Calculations on BiOBr [Pnma, orthorhombic] (+2.25% (001) biaxial strain) with DFT-r2SCAN yield a hole mass (harmonic mean over directions) of 1.127 m_e, an energy relative to the unstrained cell of 5.561 meV/atom and a mean in-plane stress, positive in tension of 1.675 GPa. Calculations on Pb₄ICl₇ [Pm, monoclinic] with PBE+D3(BJ) yield a hole mass (harmonic mean over directions) of 1.652 m_e. With DFT-PBE, we obtain for ZrSi₂Ge₃ [P3m1, trigonal] (remark: doubtful: the gap is so narrow that the bands may be inverted) a hole mass (harmonic mean over directions) of 0.254 m_e. Calculations on SnSiO₄ [C2/m, monoclinic] with DFT-PBE yield a hole mass (harmonic mean over directions) of 1.550 m_e. With DFT-PBEsol, we obtain for Tl2BiSbTe4 [C2/m] (remark: doubtful: the gap is so narrow that the bands may be inverted) a hole mass (harmonic mean over directions) of 0.118 m_e. Calculations on AlCu2InO4 [P2/m] with LAK yield a hole mass (harmonic mean over directions) of 1.260 m_e. Experimentally, AlN (P63mc) has a shear modulus of 135 GPa (isotropic average of measured elastic constants), a Young's modulus of 340 GPa (98% AlN ceramic), a C11 of 410.5 GPa (single crystal, 300 K) and a C12 of 148.4 GPa (wurtzite). Calculations on wurtzite AlN [P63mc] with AM05 yield a hole mass (harmonic mean over directions) of 0.661 m_e, a shear modulus (Hill average) of 119.7 GPa, a Young's modulus (Hill average) of 299.8 GPa, an elastic constant C11 of 380.6 GPa and an elastic constant C12 of 137.3 GPa. Calculations on Al₂O₃ [Pna2₁, orthorhombic] (+2% (001) biaxial strain) with DFT-r2SCAN yield a hole mass (harmonic mean over directions) of 1.460 m_e, an energy relative to the unstrained cell of 10.18 meV/atom and a mean in-plane stress, positive in tension of 8.885 GPa. Calculations on Na₂KSbI₆ [P4/m, tetragonal] with DFT-r2SCAN yield a hole mass (harmonic mean over directions) of 0.635 m_e. Calculations on LiNa₃Cl₄ [P-43m, cubic] with DFT-r2SCAN (remark: doubtful) yield a hole mass (harmonic mean over directions) of 2.342 m_e. Calculations on SnHfS₂Se₂ [P3m1, trigonal] (-4.5% (0001) biaxial strain) with GLLB-SC yield a hole mass (harmonic mean over directions) of 0.384 m_e. Calculations on alpha-AlF₃ with DFT-PBEsol (remark: doubtful: two programs disagree under PBEsol) yield a hole mass (harmonic mean over directions) of 4.810 m_e.